First-principles data

Calculations on Sn3SiC4 [P-43m] (+1% biaxial strain in the (001) plane) with PBEsol (remark: doubtful: the k-points may have missed a band edge, or a crossing of bands) yield a conduction-band effective mass of 0.42 m0.
Calculations on Hf₂GeSiTe₂ [P4̄m2] with PBE (remark: doubtful: it relaxed to a cell whose proportions differ from the given one's by over 8%) yield a ΔEf of -0.69 eV atom⁻¹.
With PBEsol, we obtain for MgZnO2 [Cm] (+0.5% biaxial strain in the (010) plane) (remark: doubtful) an orientationally averaged effective hole mass (harmonic average) of 0.887 m0.
Calculations on La₂FeAlO₆ [P4/mmm] with MACE-MPA-0 (machine-learned potential) yield an elastic stiffness c44 of 107.1 GPa.
Calculations on Ti₃PtSi₄ [Pm] (uniaxial strain ε = +1% along [010]) with PBE yield an a-axis length of 4.952 Å, a lattice constant b of 3.769 Å, a lattice parameter c of 6.415 Å, a D_calc of 6.257 g/cm^3, a mean nearest-neighbour (NN) spacing of 2.486 Å and a shortest Si–neighbor distance in the first coordination shell of 2.449 Å.
With GFN1-xTB (tight binding), we obtain for brookite (titanium dioxide) (uniaxial strain ε = -3% along [010]) (remark: doubtful) a conduction-band effective mass of 2.76 m0. Experimentally, unstrained TiO2 (anatase, I41/amd) has an electron mass of 1 m_e (single crystal).
Calculations on niobium dioxyfluoride [Amm2] with PBEsol yield a calculated minimum direct band gap of 2.200 eV. When NbO2F (alloy, Pm-3m) is measured, the band gap is 3.2 eV.
With PET-OMat-S (machine-learned potential), we obtain for MoSi₃C₄ [P3m1] a lowest zone-centre optic mode frequency (negative when imaginary) of 100.7 1/cm.